DFT results

RuNi (P4/nmm, tetragonal) was studied in r2SCAN, where its resistivity from phonons at 300 K (in the basal plane) equals 9.927 μΩ cm, its resistivity from phonons at 300 K (along c) equals 13.42 μΩ cm, its electron-phonon coupling constant λ equals 0.456 and its electrons' mean free path at 300 K equals 4.775 nm.
Ti4Ga3 (P6/mmm, hexagonal) was studied in SevenNet-0 (machine-learned potential), where its lowest optical phonon at the zone centre (negative if imaginary) equals 85.94 cm⁻¹.
ordered Mg0.8Hg0.2S0.2Te0.8 (R3m, rhombohedral) (in the unit cell of Cd4HgSTe4) was studied in TPSS, where its calculated smallest direct gap equals 0.783 eV.
rhombohedral graphite (C) ((0001) plane strained biaxially by -2.4%) was studied in r2SCAN+rVV10, where its lowest optical phonon at the zone centre (negative if imaginary) equals 871.2 cm⁻¹.
Within r2SCAN, MgZn5S3Se3 (P3m1, trigonal) is found to have a volume of 21.7 Å³/atom.
Within vdW-DF-cx, CaIr2SiGe (I4mm) is found to have a volume of 17.2 Å³/atom.
Within r2SCAN+SOC, PbRuTeO6 (P312, trigonal) (10 GPa) is found to have a calculated band gap of 0.25 eV.
zircon-type LuVO4 (I41/amd, tetragonal) was studied in HSE06+BSE (remark: doubtful), where its binding energy of the lowest direct exciton equals 1.056 eV and its refractive index at 589 nm with excitons equals 2.199.
CuIr2 (P-3m1, trigonal) was studied in r2SCAN, where its density equals 18.38 g/cm³, its mean distance to the nearest neighbour equals 2.637 Å, its lattice constant a equals 2.692 Å, its lattice constant c equals 6.450 Å and its mean distance from the Cu site to its 12 nearest neighbours equals 2.664 Å.
Within HISS+SOC, MgCd2Te3 (Cc, monoclinic) is found to have a calculated smallest direct gap of 2.160 eV.
Within r2SCAN, ScZrTi2P2 (I4mm, tetragonal) (remark: without LO-TO splitting) is found to have a highest zone-center phonon frequency of 364 cm-1.
Within HSE06, BaSr2CdTe4 (P2/m, monoclinic) is found to have a calculated band gap of 1.37 eV.
Within PBEsol, Sc4SiSe3 (I4/mmm, tetragonal) (-2% [100] uniaxial strain) is found to have a density of states within about 0.2 eV of the Fermi level of 0.393 states/eV per atom, an energy relative to the unstrained cell of 5.545 meV/atom and a uniaxial stress, positive in tension of -4.743 GPa.
ZrPd2Cd (Fm-3m) was studied in sX-LDA, where its density of states within about 0.2 eV of the Fermi level equals 0.646 states/eV per atom and its mean Fermi velocity equals 5.055 10⁵ m/s.
Within HSE03, Nb3In (P63/mmc) is found to have a calculated band gap of 0.00 eV. When Nb3In (Pm-3n) is measured, the band gap is 0 eV (a metal, no gap).
K2HgSiSe4 (I-42m, tetragonal) was studied in PBEsol (remark: without LO-TO splitting), where its highest zone-center phonon frequency equals 390 cm-1.
MnTe (Cmc21, orthorhombic) ((100) plane strained biaxially by +2.4%) was studied in PBEsol, where its net magnetic moment equals 0.00 μB/atom.
Within r2SCAN+rVV10, Ti2W3S4Se6 (P3m1, trigonal) is found to have an elastic constant C33 of 43.52 GPa, an elastic constant C44 of 15.02 GPa and a Poisson's ratio (Hill average) of 0.213.
WRu2Zn (Fm-3m, cubic) (2.5 GPa) was studied in LAK, where its volume equals 14.4 Å³/atom.
Within HSE06+D3, ClF (P21/c, monoclinic) (1.5 GPa) is found to have a calculated smallest direct gap of 4.131 eV.
Within r2SCAN, ordered NaBa0.5Sr0.5P (P-4m2, tetragonal) is found to have a formation energy of -0.95 eV/atom.
wurtzite-derived Mg2SbN3 was studied in r2SCAN, where its lowest optical phonon at the zone centre (negative if imaginary) equals 139.3 cm⁻¹, its mean lattice thermal conductivity at 300 K equals 42.44 W/(m K) and its mean lattice thermal conductivity at 300 K with a single isotope of each element equals 44.03 W/(m K).
Within PBEsol, MgAgAuGeS4 (I-4) is found to have a mean electron effective mass of 0.13 m_e.
Within PBEsol+U, Mg2Zn3S3Te2 (R3m) is found to have a mean electron effective mass of 0.19 m_e.